DFT results

Formula; Symmetry; System; Method; Remark; Result; observed
α-MnS; -; based on the r2SCAN crystal structure; HISS; -; calculated least direct gap 4.20 eV; -
SmCsGeSe₄; P2₁2₁2₁, No. 19; -; r²SCANh; -; "lattice constant a 6.798 Å; lattice constant b 7.132 Å; lattice constant c 18.538 Å"; a = 6.707, b = 7.067, c = 18.334 Å (298 K, diffraction, on the paper's own axes)
EuKGeS₄; P2₁, No. 4; -; r²SCAN+rVV10; -; spin moment of Eu 6.35 μB; -
Ta₂NiO₆; P4₂/mnm, No. 136; -; r²SCANh; -; "lattice constant a 4.716 Å; lattice constant c 9.086 Å"; a = 4.716, c = 9.116 Å (50 K, neutron powder diffraction)
K3CdB5O10; P21/c; -; hybrid DFT (HSE06); it relaxed far from the starting structure; calculated band gap 5.4 eV; -
NdPt2; Fd-3m; -; r²SCAN-L; -; energy of formation -1.1 eV per atom; formation enthalpy -293.8 kJ/mol (powder, direct synthesis calorimetry)
bcc Fe; Im-3m, No. 229; -; HSEsol; -; net moment 2.9 μB per atom; saturation moment per atom 2.2 μB (bulk)
Ga₂MgS₄; C2/c, No. 15; -; DFT (r2SCAN); -; volume 21 Å³ per atom; volume 20.81 Å³/atom (diffraction)
chalcopyrite MgSiP₂; -; -; r²SCANh; -; energy of formation -0.5 eV per atom; -
fluorite-type SrF₂; -; based on the r2SCAN crystal structure; DD-RSH-CAM with spin-orbit coupling; -; calculated least direct gap 13.06 eV; -
rock-salt SrTe; Fm-3m; on the r2SCAN+rVV10 structure; CAM-B3LYP; -; calculated least direct gap 6.05 eV; smallest direct gap 3.6 eV (optical spectroscopy)
europium iron garnet (Fe₅Eu₃O₁₂); -; -; r²SCAN+D4; -; lattice constant a 12.449 Å; a = 12.52 Å (garnet, 298 K)
InRbS₂; C2/c, No. 15; -; revPBE; -; energy of formation -0.9 eV per atom; -
C15 Pt₂Ce; -; -; revPBE+D3; -; lattice constant a 7.640 Å; a = 7.73 Å (MgCu2 type (C15), X-ray diffraction)
ZnCs₂Ge₃S₈; P2₁/c, No. 14; r2SCAN+rVV10 optimized structure; r²SCAN0; it relaxed far from the starting structure; calculated least direct gap 4.18 eV; -
CuBa₂TeO₆; C2/m, No. 12; -; revPBE; "it relaxed far from the starting structure; without LO-TO splitting"; top optical phonon 622 cm⁻¹; -
Ruddlesden-Popper Zr₂Ba₃S₇; P4₂/mnm, No. 136; r2SCAN+rVV10 optimized structure; HSE06 with spin-orbit coupling; -; calculated band gap 1.6 eV; band gap 1.28 eV (single crystal, 295 K, photoluminescence peak)
Ni3Sn-type Al₃La; -; -; DFT-PBE; -; "lattice constant a 6.703 Å; lattice constant c 4.601 Å"; a = 6.662, c = 4.609 Å (hexagonal, Mg3Cd type)
chalcopyrite CdGeP₂; I-42d, No. 122; -; HSE06+D3; -; volume 22 Å³ per atom; volume 22.15 Å³/atom (diffraction)
bcc Cr; -; -; DFT-PBEsol; -; spin moment of Cr 0.00 μB; ordered moment 0.59 μB (for Cr)
paraguanajuatite (Bi₂Se₃); -; -; optB86b-vdW; -; calculated band gap 0.2 eV; band gap 0.2 eV (trigonal layered, optical measurement)
chalcopyrite InCuTe₂; -; -; AM05; -; "elastic constant C33 65.5 GPa; elastic constant C44 28.9 GPa; elastic constant C66 29.5 GPa"; -
α-Cs3Sb2Cl9; P321; -; r²SCAN+D4; -; volume 33 Å³ per atom; volume 33.68 Å³/atom (diffraction)
Cs2AgBiBr6; Fm-3m; -; r²SCAN+D4; -; "isotropic shear modulus 10.2 GPa; isotropic Young's modulus 27.0 GPa; isotropic Poisson's ratio 0.326; elastic constant C11 44.6 GPa; elastic constant C12 16.6 GPa; elastic constant C13 16.6 GPa"; Young's modulus 22.6 GPa, C11 44.52 GPa (single crystal, inelastic X-ray scattering), C12 17.63 GPa (single crystal, inelastic X-ray scattering)
Nb₄Sr₅O₁₅; P-3c1, No. 165; -; r²SCAN+rVV10; -; energy of formation -3.3 eV per atom; -
delafossite CuLaO₂; R-3m, No. 166; -; PBE+D3; without LO-TO splitting; top optical phonon 636 cm⁻¹; highest zone-centre phonon 652 cm⁻¹ (3-layer polytype, powder, Raman)
InSb₂Se₄Br; C2/m, No. 12; -; B3LYP; it relaxed far from the starting structure; volume 36 Å³ per atom; volume 27.35 Å³/atom (293 K, diffraction)
alpha-MgH2; P42/mnm; -; PET-MAD (a learned potential that was trained on r²SCAN), at its own relaxed structure and not DFT's; -; volume 10 Å³ per atom; volume 10.27 Å³/atom (diffraction)
ErPdSb; F-43m; -; HSE06, corrected for spin-orbit coupling; 4f levels left out; calculated least direct gap 1.21 eV; -
Co3Al2Si3O12; Ia-3d; -; r²SCAN0; -; bulk modulus 198 GPa; -
In₄Ba₅Te₄S₇; Imm2, No. 44; -; rev-vdW-DF2; -; volume 32 Å³ per atom; volume 31.43 Å³/atom (293 K, diffraction)
zincblende ZnS; -; -; DFT-PBEsol; -; TO phonon at Γ 279 cm⁻¹; zone-centre TO phonon 34.2 meV (zincblende, 4 K)